Simulation summary

At the LDA level, CaMg2Bi2 [P-3m1] (+0.75% biaxial strain in the (0001) plane) shows a computed smallest direct gap of 0.549 eV.

At the PBEsol level, Hf$_{3}$Rh$_{6}$Zn$_{2}$Ga [Immm] (pressure: 10 GPa) shows a density of states within about 0.4 eV of the Fermi level of 0.425 states/eV per atom.

At the PBEsol level, Mg$_{5}$S$_{4}$Se [C2/m] shows an elastic Debye temperature of 521.0 K.

At the r²SCAN level, RbLiO2 [P63/mmc] shows a hole mass (harmonic mean over directions) of 1.772 m_e.

At the PET-MAD-S 1.6 (machine-learned potential) level, RaSrSTe [R3m] (uniaxial [0001] strain of +3%) shows an energy relative to the unstrained cell of 3.106 meV/atom and a uniaxial stress, positive in tension of 0.989 GPa.

At the PBEsol+SOC level, Mn$_{2}$CoGa [F$\bar{4}$3m] ((001) plane strained biaxially by +2.4%) shows a net magnetic moment of 1.8 μB per atom. In experiments on Mn2CoGa (F-43m), the net moment is 0.512 μB/atom (at 2 K, by magnetometry, on a single crystal).

According to HSE06, Pd3FeAg2 [P4/mmm] has a formation energy of -0.2 eV per atom.

At the HISS level, Ba3Ti2S7 [I4/mmm] (at 0.5 GPa) (remark: doubtful) shows a computed band gap of 0.9 eV.

According to vdW-DF2, BiInSe3 [R3m] has a lowest optical phonon at the zone centre (negative if imaginary) of 26.80 cm⁻¹.

At the MACE-MPA-0 (machine-learned potential) level, CaAu$_{3}$B [P$\bar{6}$m2] shows a formation energy of -0.1 eV per atom.

At the MACE-MPA-0 (machine-learned potential) level, NbNiSn [F$\bar{4}$3m] shows a lowest optical phonon at the zone centre (negative if imaginary) of 194.8 cm⁻¹.

According to PET-OMat-S (machine-learned potential), Sc2AlHg [Fm-3m] has a volume of 21 Å³ per atom.

According to PET-MAD-S 1.6 (machine-learned potential), Al$_{3}$N$_{2}$As [I$\bar{4}$m2] (using the Al$_{3}$N$_{2}$P cell parameters) has a lowest optical phonon at the zone centre (negative if imaginary) of 159.7 cm⁻¹.

At the PBEsol level, Ta6Mn4CoPd [I4/mmm] shows a bulk modulus of 243 GPa.

According to HSE06, Mg$_{4}$HgZnO$_{6}$ [P$\bar{3}$m1] has an onset of strong absorption (10 per μm) of 3.545 eV, a reflectance at 589 nm of 10.60 %, a refractive index at 589 nm of 1.966, an extinction coefficient at 589 nm of 0.000, a refractive index at 193 nm of 1.982 and an extinction coefficient at 193 nm of 0.393.

At the PBEsol level, LuAlNb$_{2}$O$_{8}$ [Cm] shows a shear modulus (Hill average) of 48.47 GPa, a Young's modulus (Hill average) of 132.0 GPa, a Poisson's ratio (Hill average) of 0.362, a longitudinal speed of sound in a polycrystal of 6.451 km/s and a transverse speed of sound in a polycrystal of 3.000 km/s.